Crystal & Space group & Method & Volume [Å³/atom] & measured \\
\hline
Li2V7O9 & P-1 & r²SCAN & 9.3 & - \\
orthorhombic LiB3O5 & No. 38 & HSE & 10.3 & LiB3O5 (Pna21): volume 9.09 Å³/atom (98 K, diffraction) \\
monoclinic Mo2AlRbO8 & No. 12 & GGA-PBEsol & 17.7 & - \\
SrBiO2Br & I4mm & optB86b-vdW & 20.9 & SrBiO2Br (Cmcm): volume 20.88 Å³/atom (diffraction) \\
monoclinic MnCa2GeO6 & No. 14 & r2SCAN+U & 10.4 & - \\
cubic PdMnLiGe & No. 216 & GGA-PBE & 14.3 & - \\
tetragonal GdBiP2O8 & No. 119 & r²SCAN & 12.8 & - \\
monoclinic P2Se3 & No. 8 & vdW-DF3-opt2 & 24.7 & - \\
trigonal BaAg2Se2 & No. 164 & GGA-PBE & 27.1 & - \\
lacunar spinel Ta4GaSe8 & - & r²SCAN & 21.9 & volume 21.37 Å³/atom (293 K, diffraction) \\
tetragonal Ga3Sc5 & No. 140 & r²SCAN & 20.8 & - \\
lacroixite (NaAlPO4F) & - & r²SCAN & 10.2 & volume 10.22 Å³/atom (diffraction) \\
Rb2K2PdH4 & I4/mmm & r2SCAN+rVV10 & 22.7 & - \\
CsCeNb2O7 & P4/mmm & r²SCAN & 15.6 & - \\
orthorhombic InNaRb2P2 & No. 72 & HSE & 29.3 & - \\
Ba2EuNbO6 & I4/m & r²SCAN & 15.4 & - \\
monoclinic GaCd3Sb3 & No. 8 & r2SCAN+rVV10 & 29.5 & - \\
orthorhombic In2CuCa & No. 63 & GGA-PBE & 22.8 & volume 22.09 Å³/atom (diffraction) \\
YCu3O4 & Pm-3n & GGA-PBE & 11.3 & - \\
LiSbSiO5 & Cc & r²SCAN & 11.5 & - \\
tetragonal GaRu4Ta2Tm & No. 123 & r²SCAN & 15.7 & - \\
Fr3Sb2Cl9 & P-6m2 & r2SCAN+rVV10 & 35.4 & - \\
tetragonal PtLiCs & No. 129 & GGA-PBE & 28.1 & - \\
rhombohedral CoMn3Sb2 & No. 160 & r²SCAN & 17.9 & - \\